Calculated properties

[PBEsol] trigonal ordered Sn0.25Ge0.125Si0.625 (space group P3m1) (remark: without LO-TO splitting): top optical phonon = 450 cm⁻¹
[PBEsol+SOC] hexagonal HoCo3B2 (space group P6/mmm), +3% uniaxial strain along [11-20], other dimensions held (remark: doubtful: the cells may be in different spin or electronic states, so their differences needn't come from the stated change): net moment = 0.64 μB per atom [lab value: unstrained HoCo3B2 (P6/mmm): saturation moment per atom 1.627 μB (magnetization at 4.2 K up to 7 T)]
[AM05] ScAu2AgGa2 (space group P-3m1): computed band gap = 0.00 eV
[PBEsol] orthorhombic GaAl2P3 (space group Immm), on the lattice of GaAl2As3 (remark: without LO-TO splitting): top optical phonon = 219 cm⁻¹
[PBEsol] Hf2NbSi (space group P4/mmm): resistivity at 300 K = 29.5 μΩ cm
[HSE06] tetragonal NaLaVO4 (space group P4/nmm) (remark: not the ground state): largest spin moment on one atom = 0.769 μB
[PBEsol] Na4InI5 (space group Immm) (remark: doubtful): mean electron mass = 0.33 electron masses
[r2SCAN+D3(BJ)] monoclinic GeIBr2 (space group C2/m): mean electron mass = 1.22 electron masses
[r²SCAN] rhombohedral Hg2Mg3S4Se (space group R3m): mean electron mass = 0.15 electron masses
[PBEsol] tetragonal MgGa2GeN4 (space group I-42m) (remark: without LO-TO splitting): top optical phonon = 708 cm⁻¹
[HISS+SOC] rhombohedral Pb6HgSTe6 (space group R3m) (remark: doubtful: this method may have relaxed the cell to another structure than the given one): mean electron mass = 0.31 electron masses
[TM] MgRuIrSn (space group F-43m): energy of formation = -0.35 eV per atom